{"compound": "RbMgBiCl6", "space_group": "P312", "system": "at 3 GPa", "method": "r2SCAN", "theoretical smallest direct gap [eV]": 4.386}
{"compound": "Mn3Ge", "space_group": "P63/mmc", "system": "+2.4% uniaxial strain along [1-100]", "expt.": "unstrained Mn3Ge (hexagonal, breathing kagome, P63/mmc): ordered moment = 2.2 μB (for Mn, 10 K, polarized neutron diffraction)", "method": "r2SCAN", "density of states within about 0.2 eV of the Fermi level [states/eV per atom]": 0.739, "spin polarisation near the Fermi level [%]": -19.53, "largest spin moment on one atom [μB]": 2.261}
{"compound": "monoclinic YScSe2O6F2", "space_group": "Pm, no. 6", "method": "r2SCAN", "remark": "doubtful", "hole mass (harmonic mean over directions) [m_e]": 2.007}
{"compound": "KNaSr2Cl6", "space_group": "R3", "system": "-2.4% biaxial strain in the (10-10) plane", "method": "PET-OMAD-S (machine-learned potential)", "volume [Å³/atom]": 30}
{"compound": "rhombohedral Fe4NiGa2", "space_group": "R-3m, no. 166", "method": "LDA", "magnetic moment [μB/atom]": 1.2}
{"compound": "orthorhombic Ag2CdGeSe2Te2", "space_group": "Fmm2, no. 42", "method": "OFR2", "theoretical band gap [eV]": 0.0}
{"compound": "Sr6SnO8", "space_group": "Fm-3m", "method": "B1WC", "theoretical band gap [eV]": 3.9}
{"compound": "tetragonal Zr4TaC5", "space_group": "I4/m, no. 87", "method": "LDA", "remark": "doubtful: it includes the strain energy of another functional's geometry", "formation energy [eV/atom]": -0.9}
{"compound": "LiNbO3-type MgTiO3", "space_group": "R3c, no. 161", "system": "+1.5% uniaxial strain along [1-100]", "expt.": "unstrained MgTiO3 (R-3): volume = 10.25 Å³/atom (diffraction)", "method": "rigid-ion Morse (force field)", "volume [Å³/atom]": 10}
{"compound": "cubic Sc2RuPt", "space_group": "Fm-3m, no. 225", "method": "r2SCAN", "density of states within about 0.2 eV of the Fermi level [states/eV per atom]": 0.261, "mean Fermi velocity [10⁵ m/s]": 5.579}
{"compound": "orthorhombic CaV4O10", "space_group": "Pmm2, no. 25", "system": "spins ferromagnetic", "method": "r2SCAN", "density of states within about 0.4 eV of the Fermi level [states/eV per atom]": 0.194, "spin polarisation near the Fermi level [%]": 98.23, "largest spin moment on one atom [μB]": 0.796}
{"compound": "tetragonal Hf2Si", "space_group": "I4/mcm, no. 140", "method": "HSE12", "theoretical band gap [eV]": 0.0}
{"compound": "rhombohedral Cd2CrAl3O8", "space_group": "R-3m, no. 166", "system": "+3.38% shear strain between [11-20] and [0001]", "method": "PBEsol+U", "largest spin moment on one atom [μB]": 2.961}
{"compound": "tetragonal BaSrCa4P2Sb2", "space_group": "I4mm, no. 107", "method": "WC", "remark": "doubtful: it includes the strain energy of another functional's geometry", "formation energy [eV/atom]": -1.0}
{"compound": "NaMnO2", "space_group": "P-1", "expt.": "NaMnO2 (C2/m): volume = 10.70 Å³/atom (diffraction)", "method": "PET-OMat-S (machine-learned potential)", "volume [Å³/atom]": 11}
{"compound": "monoclinic Ni2GaSnAl", "space_group": "P2/m, no. 10", "method": "mBEEF", "remark": "doubtful: it includes the strain energy of another functional's geometry", "formation energy [eV/atom]": -0.5}
{"compound": "trigonal KAg3HgC6N6", "space_group": "P312, no. 149", "method": "SevenNet-0 (machine-learned potential)", "volume [Å³/atom]": 22}
{"compound": "orthorhombic ordered Mo0.75W0.25Te2", "space_group": "Imm2, no. 44", "system": "-2.4% uniaxial strain along [100]", "method": "rev-vdW-DF2", "remark": "doubtful: two programs disagree under rev-vdW-DF2", "energy relative to the unstrained cell [meV/atom]": 5.972}
{"compound": "TiPo", "space_group": "P63/mmc", "method": "rev-vdW-DF2", "mean Fermi velocity [10⁵ m/s]": 1.237}
{"compound": "cubic PbZrSe3", "space_group": "Pm-3m, no. 221", "method": "TPSS", "onset of strong absorption (10 per μm) [eV]": 1.068, "reflectance at 589 nm [%]": 49.69, "refractive index at 589 nm": 3.402, "extinction coefficient at 589 nm": 2.769, "refractive index at 193 nm": 1.250, "extinction coefficient at 193 nm": 1.470}
{"compound": "tetragonal MnFe4Al3", "space_group": "P4/mmm, no. 123", "method": "r2SCAN", "remark": "doubtful: it relaxed to a cell whose proportions differ from the given one's by over 8%", "volume [Å³/atom]": 13}
{"compound": "orthorhombic ordered InP0.6Sb0.4", "space_group": "Imm2, no. 44", "system": "+4.5% biaxial strain in the (001) plane, other dimensions held", "method": "r2SCAN", "mean distance to the nearest neighbour [Å]": 2.676, "shortest distance from In to its first shell of neighbours [Å]": 2.626, "longest distance from In to its first shell of neighbours [Å]": 2.931}
{"compound": "monoclinic SnO2", "space_group": "C2/m, no. 12", "expt.": "SnO2 (tetragonal, P42/mnm): formation enthalpy = -577.6 kJ/mol (298.15 K)", "method": "PBEsol", "formation energy [eV/atom]": -1.7}
{"compound": "tetragonal BaRu2SnO6", "space_group": "P4/mmm, no. 123", "method": "HSE06", "theoretical band gap [eV]": 0.0}
{"compound": "tetragonal Hf4AgIn3", "space_group": "I4/mmm, no. 139", "system": "+3% biaxial strain in the (100) plane", "method": "PET-OMat-S (machine-learned potential)", "volume [Å³/atom]": 22}
{"compound": "orthorhombic CSe2", "space_group": "Pnma, no. 62", "method": "PET-OMat-S+D3(BJ) (machine-learned potential)", "volume [Å³/atom]": 29}
{"compound": "rhombohedral Ga2B2P3Sb", "space_group": "R3m, no. 160", "system": "+4.5% biaxial strain in the (0001) plane", "method": "TASK", "electron effective mass [m_e]": 0.17}
{"compound": "tetragonal Ba4Bi2S", "space_group": "I4/mmm, no. 139", "method": "PBEsol", "theoretical smallest direct gap [eV]": 0.491}
{"compound": "tetragonal Co2Pt4AuNi", "space_group": "P4mm, no. 99", "method": "PBEsol+DMFT", "largest lasting moment of a d shell in the paramagnet [μB]": 1.385, "largest instantaneous moment of a d shell [μB]": 1.830, "mass enhancement of the quasiparticles": 2.599}
{"compound": "trigonal HfV3Ga2C2", "space_group": "P3m1, no. 156", "method": "r2SCAN", "density [g/cm³]": 7.989, "mean distance to the nearest neighbour [Å]": 2.225, "lattice constant a [Å]": 3.010, "lattice constant c [Å]": 13.11, "mean distance from the Ga site to its 12 nearest neighbours [Å]": 2.882}
{"compound": "Zr4Rh4SbAs3", "space_group": "P-43m", "system": "-2.25% uniaxial strain along [001]", "method": "PBEsol0", "theoretical smallest direct gap [eV]": 2.296}
{"compound": "tetragonal Cu2ZnGeSe4", "space_group": "I-4, no. 82", "expt.": "band gap = 1.38 eV (powder, diffuse reflectance)", "method": "mBJ", "theoretical smallest direct gap [eV]": 0.753}